| Crystal | Symmetry | Theory | Remark | Result | measured |
|---|---|---|---|---|---|
| HoMg2Au4 | I4/mmm | vdW-DF3-opt2 | - | V/N 19.1 Å3/atom | - |
| chalcopyrite GaAgS2 | - | HSE06 | - | magnetization M 0.00 μB/atom | - |
| MoCuCl4 | #148 | r²SCAN+rVV10 | the magnetic order is undecided | maximum atomic magnetic moment μ_max 1.89 μ_B; net magnetization 0.00 T; E(lowest non-FM order) − E(FM) -96.3 meV per magnetic atom | - |
| Li2CaSn | Fm-3m | r2SCAN | - | volumetric mass density 3.46 g/cm3; formation energy with respect to competing phases -53 meV atom⁻¹; cohesive energy (E_coh) 2.70 eV per atom | - |
| Cd2Li2Se3 | #137 | r2SCAN | - | V/N 24.3 Å3/atom | - |
| Y2Fe15Ga2 | R-3m | r2SCAN | - | magnetization M 1.97 μB/atom | - |
| cubic perovskite MnCsF3 | - | r²SCAN+U+rVV10 | - | volumetric mass density 5.08 g/cm3; formation energy with respect to competing phases -20 meV atom⁻¹ | - |
| EuPt2Al2 | I4/mmm | r2SCAN | - | V/N 19.2 Å3/atom | - |
| CoRhIn2 | P4/mmm | PBE | - | maximum atomic magnetic moment μ_max 0.85 μ_B; net magnetization 0.00 T; modulus of the electron spin polarization P(EF) 0.0 %; E(lowest non-FM order) − E(FM) -5 meV per magnetic atom | - |
| Al2SrTe4 | #97 | PBE | - | V/N 34.0 Å3/atom | - |
| TlPb2SbO4 | Pmm2 | r²SCAN+rVV10 | - | shear modulus 16 GPa; Young's modulus of elasticity 41 GPa | - |
| CrAgSe2 | #160 | HSE06 | - | calculated band-gap energy 1.25 eV | band gap 0.5 eV (ordered layered phase, single crystal, optical conductivity from reflectivity) |
| La2C3 | #220 | PBE | - | ΔEf -0.17 eV per atom | - |
| RhNaGeO4 | #74 | r2SCAN | - | volumetric mass density 5.53 g/cm3; formation energy with respect to competing phases -3 meV atom⁻¹; cohesive energy (E_coh) 4.69 eV per atom | - |
| PdK2ICl4 | #14 | r2SCAN | - | magnetization M 0.00 μB/atom | - |
| wurtzite-derived Mg2SbN3 | Cmc21 | r²SCAN+rVV10 | - | volumetric mass density 4.38 g/cm3; cohesive energy (E_coh) 4.05 eV per atom | - |